DFT results

HSE06 run on SrTa2V2O11 (Cm) finished: lattice constant a = 9.541 Å, lattice constant b = 5.546 Å, lattice constant c = 9.570 Å, density = 5.054 g/cm³, mean distance to the nearest neighbour = 1.809 Å, β of the conventional cell = 109.3 °
r²SCAN run on Lu2MgB6 (#191), P6/mmm configuration, 67% heteroatomic pairs finished: lattice constant a = 5.513 Å, lattice constant c = 3.645 Å, density = 7.599 g/cm³, mean distance to the nearest neighbour = 2.088 Å
r²SCAN+D3(BJ) run on Ti2Pt3S3Se7 (P3m1) finished: lattice constant a = 3.608 Å, lattice constant c = 27.82 Å, density = 7.043 g/cm³, mean distance to the nearest neighbour = 2.482 Å, shortest distance from Se to its first shell of neighbours = 2.479 Å, longest distance from Se to its first shell of neighbours = 2.583 Å
r²SCAN+rVV10 run on TiPt2SSe5 (P3m1) finished: lattice constant a = 3.643 Å, lattice constant c = 16.84 Å, density = 7.423 g/cm³, mean distance to the nearest neighbour = 2.505 Å
r²SCAN run on AlGaIn4As6 (#8) finished: lattice constant a = 18.41 Å, lattice constant b = 4.211 Å, lattice constant c = 8.423 Å, density = 5.254 g/cm³, mean distance to the nearest neighbour = 2.558 Å, β of the conventional cell = 103.2 °
r²SCAN run on CoSc5 (#12), (001) biaxial strain, ε = +0.5% finished: lattice constant a = 11.14 Å, lattice constant b = 3.294 Å, lattice constant c = 7.660 Å, density = 3.614 g/cm³, mean distance to the nearest neighbour = 2.772 Å, shortest distance from Co to its first shell of neighbours = 2.623 Å
r²SCAN run on Cu4Hf2Te5S (Cm) (remark: doubtful) finished: lattice constant a = 19.96 Å
PBEsol run on Pt2NdSiGe (#107) finished: lattice constant a = 4.189 Å, lattice constant c = 10.19 Å, density = 11.80 g/cm³, mean distance to the nearest neighbour = 2.577 Å, shortest distance from Si to its first shell of neighbours = 2.426 Å, longest distance from Si to its first shell of neighbours = 2.427 Å
HSE06 run on NbNaO3 (#99) finished: lattice constant a = 3.902 Å, lattice constant c = 4.050 Å, density = 4.414 g/cm³, mean distance to the nearest neighbour = 2.022 Å, shortest distance from O to its first shell of neighbours = 1.823 Å, longest distance from O to its first shell of neighbours = 1.965 Å; vs observed: NbNaO3 (lueshite, Pbcm): density = 4.44 g/cm³
PBEsol run on Cu3Ti2 (#139), (001) biaxial strain, ε = +1% finished: lattice constant a = 3.122 Å, lattice constant c = 13.81 Å, density = 7.068 g/cm³, mean distance to the nearest neighbour = 2.583 Å, shortest distance from Cu to its first shell of neighbours = 2.533 Å, longest distance from Cu to its first shell of neighbours = 3.122 Å; vs observed: unstrained Cu3Ti2 (I4/mmm): a = 3.13, c = 13.95 Å
r²SCAN run on AuPt4Mn5 (#123), ferromagnetic finished: lattice constant a = 2.972 Å, lattice constant c = 17.30 Å, density = 13.60 g/cm³, mean distance to the nearest neighbour = 2.711 Å
r²SCAN run on TiSiC2 (P63mc), -0.75% uniaxial strain along [11-20] finished: lattice constant a = 3.182 Å, lattice constant c = 10.69 Å, density = 3.558 g/cm³, mean distance to the nearest neighbour = 1.928 Å, shortest distance from Ti to its first shell of neighbours = 1.995 Å, longest distance from Ti to its first shell of neighbours = 2.080 Å
r²SCAN+rVV10 run on SbPbF7 (#2) finished: lattice constant a = 4.682 Å, lattice constant b = 7.353 Å, lattice constant c = 7.560 Å, density = 6.312 g/cm³, mean distance to the nearest neighbour = 1.980 Å, shortest distance from Sb to its first shell of neighbours = 1.884 Å
r²SCAN run on double perovskite RuLa2LiO6 finished: lattice constant a = 5.546 Å, lattice constant b = 5.646 Å, lattice constant c = 9.593 Å, density = 6.522 g/cm³, mean distance to the nearest neighbour = 2.056 Å, β of the conventional cell = 125.2 °; vs observed: a = 5.553, b = 5.601 Å (295 K, powder X-ray diffraction, on the paper's own axes)
r²SCAN+D3(BJ) run on C4Cl3CoO4Ge (#146) finished: lattice constant a = 9.833 Å, lattice constant c = 8.884 Å, density = 2.343 g/cm³, mean distance to the nearest neighbour = 1.501 Å, shortest distance from Cl to its first shell of neighbours = 2.160 Å, longest distance from Cl to its first shell of neighbours = 2.160 Å
r²SCAN run on NiRh2Ru7 (#156), (0001) biaxial strain, ε = -1.5% finished: lattice constant a = 2.656 Å, lattice constant c = 21.32 Å, density = 12.40 g/cm³, mean distance to the nearest neighbour = 2.603 Å, shortest distance from Rh to its first shell of neighbours = 2.586 Å, longest distance from Rh to its first shell of neighbours = 2.688 Å
HSE06 run on γ-TeO2, -2% axial strain in the [001] direction finished: lattice constant a = 4.488 Å, lattice constant b = 4.972 Å, lattice constant c = 8.692 Å, density = 5.466 g/cm³, mean distance to the nearest neighbour = 1.861 Å, shortest distance from O to its first shell of neighbours = 1.848 Å; vs observed: TeO2 (P212121): a = 4.343 Å (single crystal, 296 K, single-crystal X-ray diffraction, on the paper's own axes); unstrained TeO2 (paratellurite, P41212): density = 6 g/cm³ (293 K)
PBEsol run on TaWN2 (P-6m2) finished: lattice constant a = 2.887 Å, lattice constant c = 5.743 Å, density = 15.74 g/cm³, mean distance to the nearest neighbour = 2.194 Å, shortest distance from N to its first shell of neighbours = 2.188 Å, longest distance from N to its first shell of neighbours = 2.212 Å
PBEsol run on Ni7PtCoFe3 (#47) finished: lattice constant a = 3.529 Å, lattice constant b = 3.572 Å, lattice constant c = 10.54 Å, density = 10.40 g/cm³, mean distance to the nearest neighbour = 2.467 Å, shortest distance from Fe to its first shell of neighbours = 2.455 Å
r²SCAN run on As3N5 (#15), at 15 GPa finished: lattice constant a = 9.326 Å, lattice constant b = 5.180 Å, lattice constant c = 8.888 Å, density = 5.196 g/cm³, mean distance to the nearest neighbour = 1.735 Å, shortest distance from As to its first shell of neighbours = 1.645 Å
r²SCAN run on Ni3Ir8 (#12), +1.5% axial strain in the [001] direction finished: lattice constant a = 8.430 Å, lattice constant b = 3.717 Å, lattice constant c = 9.766 Å, density = 19.26 g/cm³, mean distance to the nearest neighbour = 2.644 Å, shortest distance from Ni to its first shell of neighbours = 2.641 Å
r²SCAN run on Ta2BaAs2O11 (#166) finished: lattice constant a = 5.467 Å, lattice constant c = 28.93 Å, density = 5.489 g/cm³, mean distance to the nearest neighbour = 1.825 Å, shortest distance from As to its first shell of neighbours = 1.661 Å, longest distance from As to its first shell of neighbours = 1.699 Å
PBEsol run on Ni5Fe (#65) finished: lattice constant a = 3.480 Å, lattice constant b = 10.38 Å, lattice constant c = 3.491 Å, density = 9.199 g/cm³, mean distance to the nearest neighbour = 2.442 Å
HSE06+D3 run on C6H3F3 (#15), at 1 GPa finished: lattice constant a = 7.889 Å, lattice constant b = 10.69 Å, lattice constant c = 6.943 Å, density = 1.784 g/cm³, mean distance to the nearest neighbour = 1.210 Å, shortest distance from H to its first shell of neighbours = 1.078 Å; vs observed: C6H3F3 (C2/c): a = 7.424, b = 11.59, c = 7.047 Å (single crystal, 233 K, single-crystal X-ray diffraction, on the paper's own axes)
r²SCAN run on HgSnS2 (#156) finished: lattice constant a = 3.654 Å, lattice constant c = 9.684 Å, density = 5.685 g/cm³, mean distance to the nearest neighbour = 2.843 Å
r²SCAN run on W4BC (#13) finished: lattice constant a = 4.724 Å, lattice constant b = 6.122 Å, lattice constant c = 5.294 Å, density = 16.45 g/cm³, mean distance to the nearest neighbour = 2.123 Å, β of the conventional cell = 90.03 °
r²SCAN run on HgTe (F-43m) finished: lattice constant a = 6.579 Å, density = 7.655 g/cm³, mean distance to the nearest neighbour = 2.849 Å, shortest distance from Te to its first shell of neighbours = 2.849 Å, longest distance from Te to its first shell of neighbours = 2.849 Å; vs observed: a = 6.43 Å (zincblende, 298 K), density = 8.21 g/cm³ (zincblende)
r²SCAN run on La2CoAlO6 (R-3) finished: lattice constant a = 5.377 Å, lattice constant c = 13.07 Å, density = 6.997 g/cm³, mean distance to the nearest neighbour = 2.017 Å
r²SCAN run on Ca2LaNbO6 (P21/c), -1% uniaxial strain along [001] finished: lattice constant a = 5.649 Å, lattice constant b = 6.017 Å, lattice constant c = 9.857 Å, density = 4.866 g/cm³, mean distance to the nearest neighbour = 2.099 Å, shortest distance from Nb to its first shell of neighbours = 1.981 Å
HSE06 run on Ba2YInAg2S2Se4 (C2/m) finished: lattice constant a = 13.87 Å, lattice constant b = 4.199 Å, lattice constant c = 10.59 Å, density = 5.783 g/cm³, mean distance to the nearest neighbour = 2.716 Å, β of the conventional cell = 90.63 °
r²SCAN run on Ga2Mn7O6 (#12) finished: lattice constant a = 17.38 Å, lattice constant b = 2.961 Å, lattice constant c = 7.398 Å, density = 5.599 g/cm³, mean distance to the nearest neighbour = 2.073 Å, β of the conventional cell = 105.0 °
PBEsol run on In2SnGeTe4 (P-1), P2/m order finished: lattice constant a = 4.338 Å, lattice constant b = 7.494 Å, lattice constant c = 7.523 Å, density = 6.703 g/cm³, mean distance to the nearest neighbour = 3.029 Å